We ran r2SCAN meta-GGA on Ba₂InO₆Ru (space group Fm-3m) (remark: not the ground state) and found that its magnetic moment per atom is 0.30 μ_B/atom.
When BaCo₂F₆ (space group P-31m) ([11-20] axis strained uniaxially by +2.4%) is calculated with HSE06 hybrid DFT, the magnetic moment per atom is 0.67 μ_B/atom.
We ran r²SCAN+rVV10 on Co₄HfRh (space group F-43m) and found that its magnetic moment per atom is 1.17 μ_B/atom.
In experiments on unstrained FeGe (cubic B20, P213), the saturation moment per atom is 0.5 μB. We ran r2SCAN meta-GGA on B35 FeGe (under uniaxial strain of -3.6% in the [1-100] direction, other dimensions fixed) and found that its magnetic moment per atom is 1.06 μ_B/atom.
We ran HSE06 hybrid DFT on CrHf₂N₃ (space group Immm) (ε_biax = +0.75% in the (001) plane) and found that its magnetic moment per atom is 0.46 μ_B/atom.
We ran HSE06 hybrid DFT on CoNi2Al (space group R-3m) and found that its magnetic moment per atom is 0.69 μ_B/atom.
When CrRh4 (space group I4/m) (+1% uniaxial strain along [100], other dimensions held) is calculated with AM05+SOC, the magnetic moment per atom is 0.32 μ_B/atom.
We ran r²SCAN+rVV10 on Mn₂O₆Zr (space group P-31m) (pressurized to 2.5 GPa) (remark: not the ground state) and found that its magnetic moment per atom is 0.67 μ_B/atom.
We ran r²SCAN+SOC on AuFe₂Zn (space group P4/mmm) and found that its magnetic moment per atom is 1.42 μ_B/atom.
We ran r2SCAN meta-GGA on SrCu3O4 (space group Cmmm) and found that its magnetic moment per atom is 0.12 μ_B/atom.
We ran r2SCAN meta-GGA on Al₅CoTa₂ (space group Cmmm) (remark: not the ground state) and found that its magnetic moment per atom is 0.35 μ_B/atom.
We ran BLYP on NiPd₂ (space group I4/mmm) ([001] axis strained uniaxially by +2%) and found that its magnetic moment per atom is 0.45 μ_B/atom.
We ran LDA+SOC on CrNi₁₀V (space group C2/m) and found that its magnetic moment per atom is 0.08 μ_B/atom.
When LiLa2RuO6 (space group P21/c) is calculated with GGA-PBEsol (remark: not the ground state), the magnetic moment per atom is 0.30 μ_B/atom.
When VSnSSe3 (space group Cm) (on the lattice of ZrSnSSe3) is calculated with r²SCAN+SOC, the magnetic moment per atom is 0.17 μ_B/atom.
We ran HSE06+D3(BJ) on Br₇IMg₂V₂ (space group Cm) (remark: not the ground state) and found that its magnetic moment per atom is 0.50 μ_B/atom.